With DD-RSH-CAM, we obtain for CSe2 in Pbcn a calculated band-gap energy of 3.8 eV.
Calculations on Al1 As3 In5 N3 in P3m1 (+4.5% shear deformation between [0001] and [11-20]) with r²SCAN yield an average nearest-neighbor distance of 2.247 angstrom, a min. N–1NN distance of 1.881 angstrom and a maximum first-shell N–neighbour separation r_max of 2.307 angstrom.
Calculations on Pb3 S4 Se4 W1 in R3m with SCAN yield a reflectance at 589 nm of 37.07 %, a refractive index at 589 nm of 3.391, an extinction coefficient at 589 nm of 1.508, a refractive index at 193 nm of 1.371 and an extinction coefficient at 193 nm of 1.917.
Calculations on Y5CoHg4 in P4/mmm (at 0.5 GPa) with PBEsol+DMFT yield a calculated band-gap energy of 0.0 eV.
Calculations on Ge3 Y1 in Cmcm (-1% biaxial strain parallel to (100)) with r²SCAN yield an electronic density of states near the Fermi level (within about 0.2 eV) of 0.298 states/eV per atom, an E(ε) − E(0) of 2.123 meV/atom and a mean in-plane stress (negative in compression) of -1.712 GPa.
Calculations on TiRuSb2O8 in Amm2 with GGA-PBEsol yield an electronic density of states near the Fermi level (within about 0.4 eV) of 0.405 states/eV per atom.
With HISS, we obtain for Al2 B2 Nb3 W1 in P3m1 a calculated band-gap energy of 0.0 eV.
With r²SCAN+rVV10, we obtain for MnFeSe2F2 in Pm an electronic density of states near the Fermi level (within about 0.2 eV) of 0.438 states/eV per atom, a DOS spin polarization near EF of -9.36 % and a maximum local spin moment of 4.110 μ_B.
With r²SCAN+SOC, we obtain for Se1 Ti2 in P63/mmc a ΔHf of -0.8 eV/atom.
With GGA-PBEsol, we obtain for B3 Cr5 in I4/mcm (P = 6 GPa) a volume of 9 Å3/atom. In the lab, B3 Cr5 (I4/mcm) at ambient pressure shows a volume of 9.91 Å³/atom (diffraction).
With HSE, we obtain for Ta3N5 in Cmcm (+1% biaxial strain in the (100) plane) a calculated minimum direct band gap of 2.458 eV.
With r²SCAN, we obtain for Ag1 N1 O1 Zr1 in P4/mmm (P = 2.5 GPa) a volumetric strain of -1.188 %.